Computed values

Q: What does GFN1-xTB (tight binding) give for In4Al3P7 (R3m)?
A: The V/N is 24.2 A^3/atom.

Task: estimate the PBE result for MgZnO2 (P3m1).
Answer: V/N 12.4 A^3/atom

Q: What does SevenNet-0 (machine-learned potential) give for BaPt5 (P6/mmm)?
A: The V/N is 20.0 A^3/atom.

Q: What does SevenNet-0 (machine-learned potential) give for dolomite-type BaB2TiO6 (+1% axial strain in the [0001] direction)?
A: The V/N is 12.5 A^3/atom.
Measurements on unstrained BaB2TiO6 (R-3) find a volume of 11.92 Å³/atom (diffraction).

Task: estimate the rigid-ion Morse (force field) result for Sr3Ni2O5 (Immm) (-2.4% biaxial strain parallel to (100)) (remark: doubtful: it relaxed to a cell whose proportions differ from the given one's by over 8%).
Answer: V/N 14.1 A^3/atom

Q: What does EAM (force field) give for hexagonal close-packed ruthenium metal (pressure: 12 GPa)?
A: The V/N is 13.4 A^3/atom.
Experiment gives Ru (P63/mmc) at ambient pressure a volume of 13.57 Å³/atom (diffraction).

Task: estimate the GFN1-xTB (tight binding) result for 2H-WSe2 (P63/mmc) (+0.8% biaxial strain in the (0001) plane).
Answer: V/N 19.1 A^3/atom
Experiment gives unstrained WSe2 (P63/mmc) a volume of 20.26 Å³/atom (diffraction).

Task: estimate the GFN1-xTB (tight binding) result for WZ gallium(III) arsenide (+0.75% biaxial strain parallel to (0001)).
Answer: V/N 24.3 A^3/atom
Measurements on unstrained GaAs (F-43m) find a volume of 22.59 Å³/atom (diffraction).

Q: What does MACE-MPA-0+D3(BJ) (machine-learned potential) give for Sc5GaN6 (P4/mmm) (-2% biaxial strain parallel to (001))?
A: The V/N is 10.7 A^3/atom.

Task: estimate the MACE-MPA-0 (machine-learned potential) result for Mg2TiGeO6 (R3).
Answer: V/N 10.4 A^3/atom

Task: estimate the PET-OMAD-S (machine-learned potential) result for WGeSi (C2/m) (+2.4% biaxial strain in the (010) plane).
Answer: V/N 14.6 A^3/atom

Task: estimate the PET-MAD-S 1.6 (machine-learned potential) result for TaNbB2 (Amm2) (+3% axial strain in the [100] direction).
Answer: V/N 11.6 A^3/atom